DFT results

ordered Ta0.5Nb0.5S2 (P-6m2, No. 187), biaxial ε∥ = +1.6%, (0001) plane by rVV10 (remark: without LO-TO splitting) => top zone-centre optical mode 375 1/cm
AuSbP2O7 (C2) by MACE-MPA-0 (machine-learned potential) => lowest optical phonon frequency at Γ (imaginary shown as negative) -30.38 1/cm
CuFeO4Pt2 (C2/m, No. 12) by GGA-PBE => a 12.28 Å, b-axis length 2.815 Å, c lattice constant 5.241 Å, mass density 10.66 g/cm³, average nearest-neighbour interatomic distance 1.946 Å, β angle of the conventional unit cell 99.48 deg
Ti2W5 (Fmmm, No. 69) by GGA-PBEsol => volume per atom 15.7 Å³/atom
Bi3N8V3 (Pm, No. 6), +2.4% [100] uniaxial strain, lateral dimensions fixed by SevenNet-0 (machine-learned potential) (remark: doubtful: it relaxed to a cell whose proportions differ from the given one's by over 8%) => elastic strain energy 1.404 meV atom⁻¹, uniaxial stress σ (positive in tension) 1.051 GPa
GeSi3TaZr3 (Pm, No. 6) by vdW-DF-cx => volume per atom 17.2 Å³/atom
AlB5P6 (Cm, No. 8) by AM05 => directionally averaged hole effective mass (harmonic mean) 0.299 m_0
Ga3InS2Se2 (P3m1, No. 156), ε_[1-100] = -1.5%, uniaxial by PBE+D3(BJ) => a 3.711 Å, c lattice constant 15.96 Å, mass density 4.720 g/cm³, average nearest-neighbour interatomic distance 2.446 Å, shortest In–neighbor distance in the first coordination shell 2.499 Å, longest In–neighbour distance in the first coordination sphere 2.620 Å
CdIn (Cmmm, No. 65) by RPBE => total DOS at the Fermi energy 0.435 states/eV per atom
F12LiNaP2 (R-3m, No. 166) by GGA-PBE => volume per atom 14.0 Å³/atom
BaIrO4Sr (I4mm, No. 107), biaxial ε∥ = -3%, (001) plane by GGA-PBEsol => strain along the (001) plane normal 1.750 %
NbO6Pb2Sc (Pmm2, No. 25) by GGA-PBEsol => enthalpy of formation -2.37 eV per atom
WSe3 (P4/ncc), -1% biaxial strain in the (001) plane by HSE => calculated band gap 0.67 eV
Mg2O3Zn (Pmmm, No. 47), at 6 GPa by GGA-PBEsol => lowest optical phonon frequency at Γ (imaginary shown as negative) 131.4 1/cm, average electronic part of the relative permittivity 3.768, long-wavelength index of refraction (isotropic average) 1.941
Sb6Se5Te (P3m1, No. 156) by r²SCAN+rVV10 (remark: doubtful: the gap is so narrow that the bands may be crossed or inverted) => calculated band gap 0.08 eV
Pb4GeSn3 (Cm) by r²SCAN => enthalpy of formation 0.14 eV per atom
Mn3Pd (Pm-3m, No. 221) by SevenNet-l3i5 (machine-learned potential) (remark: not the ground state) => polycrystalline longitudinal elastic wave velocity vl 6.411 km/s, S-wave velocity of the polycrystalline material 2.617 km/s, Debye temperature derived from elastic moduli 386.4 K
AsGaInP (P3m1, No. 156), same cell size and shape as InGaPSb by GGA-PBE => average nearest-neighbour interatomic distance 2.616 Å, mean As-site bond distance (CN = 4) 2.665 Å
niobium dioxyfluoride (NbO2F) (Amm2, No. 38) by GGA-PBEsol => calculated band gap 1.90 eV [observed: NbO2F (alloy, Pm-3m): band gap = 3.29 eV (UV-vis diffuse reflectance)]
AlGaS3 (Imma, No. 74) by PET-OMat-S (machine-learned potential) => enthalpy of formation -0.65 eV per atom
HfS4Sn (I4_1/a, No. 88) by PET-OMat-S (machine-learned potential) => volume per atom 21.2 Å³/atom
Pb4S3SnTe2 (I4mm, No. 107) by r²SCAN+SOC (remark: doubtful: it includes the strain energy of another functional's geometry) => enthalpy of formation -0.43 eV per atom
MoTe8TiZr2 (P2/m, No. 10) by PET-OMat-S (machine-learned potential) (remark: doubtful: it includes the strain energy of another functional's geometry) => enthalpy of formation -0.61 eV per atom
AlCu2Ir (R3m, No. 160), at 2.5 GPa by PET-OMAD-S (machine-learned potential) => volume per atom 12.4 Å³/atom
LaO9Ta3 (C2/m, No. 12), ε_[010] = +2%, uniaxial by r²SCAN => calculated band gap 2.76 eV [observed: unstrained LaO9Ta3 (perovskite): band gap = 3.87 eV]
GaTe, sheet, +2.4% biaxial strain in its plane by LDA => calculated smallest direct gap 1.482 eV
CoCs2F6Na (Fm-3m, No. 225), ε_[111] = -1.5%, uniaxial by GGA-PBE => magnetic moment 0.40 Bohr magnetons per atom
Mg3S3SeZn (Pmm2, No. 25) by GGA-PBEsol => volume per atom 22.5 Å³/atom
ordered Sn0.25Ge0.75 (P3m1, No. 156), +1.6% biaxial strain in (0001), no Poisson relaxation by r²SCAN => average DOS within approximately ±0.2 eV of the Fermi level 0.048 states/eV per atom
Fe2Ni (P-3m1, No. 164) by GGA-PBE => average DOS within approximately ±0.2 eV of the Fermi level 0.964 states/eV per atom, ⟨vF⟩ 3.005 10⁵ m/s, spin polarisation in the vicinity of the Fermi level -63.06 %, maximum site-projected spin moment 2.553 μ_B, ΔE relative to I4/mmm 59.52 meV atom⁻¹
Co2NiP2Rh (P-62m, No. 189) by GGA-PBE => a 6.024 Å, c lattice constant 6.682 Å, mass density 8.098 g/cm³, average nearest-neighbour interatomic distance 2.274 Å, shortest Co–neighbor distance in the first coordination shell 2.345 Å, longest Co–neighbour distance in the first coordination sphere 2.975 Å
WMoS2Te2, sheet by GGA-PBE => a 3.315 Å, b-axis length 5.982 Å, average nearest-neighbour interatomic distance 2.534 Å, separation of the outermost nuclei along the surface normal 3.842 Å, shortest W–neighbor distance in the first coordination shell 2.393 Å, longest W–neighbour distance in the first coordination sphere 2.824 Å